Computed values

CaIrO3-type magnesium metagermanate was studied in RS-DDH, where its onset of strong absorption (10 per μm) equals 6.648 eV, its reflectance at 589 nm equals 8.176 %, its refractive index at 589 nm equals 1.801, its extinction coefficient at 589 nm equals 0.000, its refractive index at 193 nm equals 2.055 and its extinction coefficient at 193 nm equals 0.129. In experiments on MgGeO3 (phase not stated), the refractive index is 1.755 (at 589 nm, middle principal value).
Within r2SCAN, nickel tantalate (NiTa2O6) [#65] (remark: not the ground state) is found to have an onset of strong absorption (10 per μm) of 3.148 eV, a reflectance at 589 nm of 18.87 %, a refractive index at 589 nm of 2.536, an extinction coefficient at 589 nm of 0.023, a refractive index at 193 nm of 1.936 and an extinction coefficient at 193 nm of 1.281.
Within r2SCAN, ordered Si0.5Ge0.5 [#115] (ε_biax = +1% in the (100) plane) is found to have an onset of strong absorption (10 per μm) of 2.143 eV, a reflectance at 589 nm of 43.54 %, a refractive index at 589 nm of 4.849, an extinction coefficient at 589 nm of 0.376, a refractive index at 193 nm of 0.941 and an extinction coefficient at 193 nm of 2.742.
NaHTe [P4/nmm] was studied in LC-ωPBE, where its onset of strong absorption (10 per μm) equals 9.248 eV, its reflectance at 589 nm equals 5.840 %, its refractive index at 589 nm equals 1.637, its extinction coefficient at 589 nm equals 0.000, its refractive index at 193 nm equals 1.821 and its extinction coefficient at 193 nm equals 0.000.
Within GW (G0W0 from HSE06), thortveitite-type indium disilicate (under an applied pressure of 10 GPa) is found to have an onset of strong absorption (10 per μm) of 7.710 eV, a reflectance at 589 nm of 6.067 %, a refractive index at 589 nm of 1.654, an extinction coefficient at 589 nm of 0.000, a refractive index at 193 nm of 1.842 and an extinction coefficient at 193 nm of 0.028.
Within PBEsol, Na3Ag3Bi2 [R-3m] is found to have an onset of strong absorption (10 per μm) of 0.930 eV.
Al2SeSCl2 [#6] (+1.2% [010] uniaxial strain) was studied in rev-vdW-DF2, where its onset of strong absorption (10 per μm) equals 4.186 eV, its reflectance at 589 nm equals 14.48 %, its refractive index at 589 nm equals 2.228, its extinction coefficient at 589 nm equals 0.000, its refractive index at 193 nm equals 1.904 and its extinction coefficient at 193 nm equals 1.498.
Within LAK, Na2LiAg3C6 [#155] is found to have an onset of strong absorption (10 per μm) of 3.174 eV, a reflectance at 589 nm of 12.72 %, a refractive index at 589 nm of 2.108, an extinction coefficient at 589 nm of 0.000, a refractive index at 193 nm of 1.575 and an extinction coefficient at 193 nm of 0.864.
RbLiGeF6 [P312] (+3% biaxial strain in the (11-20) plane, other dimensions held) was studied in PBEsol0, where its onset of strong absorption (10 per μm) equals 9.931 eV, its reflectance at 589 nm equals 1.948 %, its refractive index at 589 nm equals 1.324, its extinction coefficient at 589 nm equals 0.000, its refractive index at 193 nm equals 1.370 and its extinction coefficient at 193 nm equals 0.000.
CsSrBi [#129] (under an applied pressure of 3 GPa) was studied in PBEsol, where its onset of strong absorption (10 per μm) equals 1.817 eV, its reflectance at 589 nm equals 36.56 %, its refractive index at 589 nm equals 3.871, its extinction coefficient at 589 nm equals 0.826, its refractive index at 193 nm equals 0.921 and its extinction coefficient at 193 nm equals 1.243.
Within GW (G0W0 from r2SCAN), 4H-ZnS [P63mc] (-0.5% biaxial strain in the (11-20) plane) is found to have an onset of strong absorption (10 per μm) of 4.830 eV, a reflectance at 589 nm of 16.09 %, a refractive index at 589 nm of 2.340, an extinction coefficient at 589 nm of 0.000, a refractive index at 193 nm of 3.147 and an extinction coefficient at 193 nm of 1.211. When unstrained ZnS (cubic) is measured, the refractive index is 2.368 (wavelength not clearly stated).
Within mBJ, CuBSSe [#9] (ε_biax = +1.6% in the (100) plane) is found to have an onset of strong absorption (10 per μm) of 3.029 eV, a reflectance at 589 nm of 25.07 %, a refractive index at 589 nm of 3.006, an extinction coefficient at 589 nm of 0.001, a refractive index at 193 nm of 2.753 and an extinction coefficient at 193 nm of 1.369.
HfSn2PtS8 [#156] (ε_biax = +3.6% in the (0001) plane) was studied in r2SCAN+rVV10, where its onset of strong absorption (10 per μm) equals 1.912 eV, its reflectance at 589 nm equals 33.71 %, its refractive index at 589 nm equals 3.543, its extinction coefficient at 589 nm equals 0.861, its refractive index at 193 nm equals 2.224 and its extinction coefficient at 193 nm equals 1.758.
Within LAK, cadmium metastannate (CdSnO3) [#167] (ε_biax = +2% in the (0001) plane) is found to have an onset of strong absorption (10 per μm) of 3.382 eV, a reflectance at 589 nm of 14.09 %, a refractive index at 589 nm of 2.200, an extinction coefficient at 589 nm of 0.053, a refractive index at 193 nm of 2.259 and an extinction coefficient at 193 nm of 0.666.
Within PBEsol, Cd2Pb2Se3Te [#156] (constrained to the Cd2Hg2Se3Te lattice) is found to have an onset of strong absorption (10 per μm) of 1.559 eV, a reflectance at 589 nm of 39.23 %, a refractive index at 589 nm of 4.063, an extinction coefficient at 589 nm of 1.054, a refractive index at 193 nm of 1.395 and an extinction coefficient at 193 nm of 2.176.
Ag3AlGa2S6 [#157] (ordered P31m structure with 33% unlike-atom pairs) was studied in HSE06, where its onset of strong absorption (10 per μm) equals 3.132 eV, its reflectance at 589 nm equals 23.21 %, its refractive index at 589 nm equals 2.859, its extinction coefficient at 589 nm equals 0.001, its refractive index at 193 nm equals 2.491 and its extinction coefficient at 193 nm equals 1.601.
Within HSE06, NaAlW2O8 [P-3m1] (on the lattice of InAlW2O8) is found to have an onset of strong absorption (10 per μm) of 6.429 eV, a reflectance at 589 nm of 6.868 %, a refractive index at 589 nm of 1.710, an extinction coefficient at 589 nm of 0.000, a refractive index at 193 nm of 2.543 and an extinction coefficient at 193 nm of 0.123. As measured, unstrained NaAlW2O8 (orthorhombic) has a refractive index of 1.702 (at 589 nm, greatest principal value).
Within HSE06, Mg2Zn2SSe2Te [#38] is found to have an onset of strong absorption (10 per μm) of 3.989 eV, a reflectance at 589 nm of 16.82 %, a refractive index at 589 nm of 2.391, an extinction coefficient at 589 nm of 0.010, a refractive index at 193 nm of 2.605 and an extinction coefficient at 193 nm of 1.880.
Within PBEsol, Rb2SnH5F [#107] is found to have an onset of strong absorption (10 per μm) of 4.352 eV, a reflectance at 589 nm of 9.638 %, a refractive index at 589 nm of 1.900, an extinction coefficient at 589 nm of 0.000, a refractive index at 193 nm of 1.903 and an extinction coefficient at 193 nm of 1.317.
Within HSE06, cadmium metaniobate (CdNb2O6) [#12] (ε_biax = -1.2% in the (001) plane) is found to have an onset of strong absorption (10 per μm) of 5.534 eV, a reflectance at 589 nm of 12.83 %, a refractive index at 589 nm of 2.116, an extinction coefficient at 589 nm of 0.000, a refractive index at 193 nm of 2.909 and an extinction coefficient at 193 nm of 1.277.
Within r2SCAN, Ga4PAsSb2 [#38] is found to have an onset of strong absorption (10 per μm) of 1.747 eV, a reflectance at 589 nm of 38.78 %, a refractive index at 589 nm of 4.107, an extinction coefficient at 589 nm of 0.868, a refractive index at 193 nm of 1.126 and an extinction coefficient at 193 nm of 2.538.
rhombohedral LaAlO3 [R-3c] (+1.5% shear strain between [0001] and [11-20]) was studied in HSE06, where its onset of strong absorption (10 per μm) equals 6.211 eV, its reflectance at 589 nm equals 11.65 %, its refractive index at 589 nm equals 2.037, its extinction coefficient at 589 nm equals 0.000, its refractive index at 193 nm equals 2.724 and its extinction coefficient at 193 nm equals 0.273. As measured, unstrained LaAlO3 (R-3c) has a refractive index of 2 (at 1240 nm, spectroscopic ellipsometry).
Within LDA, trigonal selenium (remark: doubtful: the result may owe much to the strain of another method's geometry) is found to have an onset of strong absorption (10 per μm) of 1.635 eV.
ZnGa2S2TeSe [P1] (+1.6% uniaxial strain along [001]) was studied in LDA, where its onset of strong absorption (10 per μm) equals 2.246 eV, its reflectance at 589 nm equals 31.05 %, its refractive index at 589 nm equals 3.491, its extinction coefficient at 589 nm equals 0.287, its refractive index at 193 nm equals 1.817 and its extinction coefficient at 193 nm equals 2.198.
Within rev-vdW-DF2, In2SnF4 [#139] (constrained to the In2PbF4 lattice) is found to have an onset of strong absorption (10 per μm) of 2.428 eV, a reflectance at 589 nm of 25.52 %, a refractive index at 589 nm of 3.041, an extinction coefficient at 589 nm of 0.024, a refractive index at 193 nm of 1.567 and an extinction coefficient at 193 nm of 1.184.
Within PBEsol, Na2HgSiSSe3 [Cm] is found to have an onset of strong absorption (10 per μm) of 2.168 eV, a reflectance at 589 nm of 29.13 %, a refractive index at 589 nm of 3.301, an extinction coefficient at 589 nm of 0.361, a refractive index at 193 nm of 2.162 and an extinction coefficient at 193 nm of 1.722.
Within PBEsol, Li4CdN2 [#12] (ε_biax = +2.4% in the (0001) plane) is found to have an onset of strong absorption (10 per μm) of 1.972 eV, a reflectance at 589 nm of 32.20 %, a refractive index at 589 nm of 3.470, a refractive index at 193 nm of 1.505 and an extinction coefficient at 193 nm of 1.233.
palmierite-type barium orthovanadate was studied in r2SCAN, where its onset of strong absorption (10 per μm) equals 4.347 eV, its reflectance at 589 nm equals 12.91 %, its refractive index at 589 nm equals 2.122, its extinction coefficient at 589 nm equals 0.000, its refractive index at 193 nm equals 2.140 and its extinction coefficient at 193 nm equals 0.935.
Within r2SCAN, pyrite-type GeN2 [Pa-3] is found to have an onset of strong absorption (10 per μm) of 3.971 eV, a reflectance at 589 nm of 20.40 %, a refractive index at 589 nm of 2.648, an extinction coefficient at 589 nm of 0.000, a refractive index at 193 nm of 3.293 and an extinction coefficient at 193 nm of 1.514.
Within PBEsol, CdSnSi2O7 [C2] is found to have an onset of strong absorption (10 per μm) of 4.676 eV, a reflectance at 589 nm of 9.569 %, a refractive index at 589 nm of 1.896, an extinction coefficient at 589 nm of 0.000, a refractive index at 193 nm of 1.995 and an extinction coefficient at 193 nm of 0.347.
Within r2SCAN, KNbO3 [Pm-3m] is found to have an onset of strong absorption (10 per μm) of 2.811 eV, a reflectance at 589 nm of 20.14 %, a refractive index at 589 nm of 2.629, an extinction coefficient at 589 nm of 0.000 and a refractive index at 193 nm of 1.432. As measured, KNbO3 (Amm2) has a refractive index of 2.33 (at 633 nm).
indium niobate (InNbO4) [#13] was studied in LAK, where its onset of strong absorption (10 per μm) equals 4.070 eV, its reflectance at 589 nm equals 15.71 %, its refractive index at 589 nm equals 2.313, its extinction coefficient at 589 nm equals 0.000, its refractive index at 193 nm equals 1.893 and its extinction coefficient at 193 nm equals 1.165.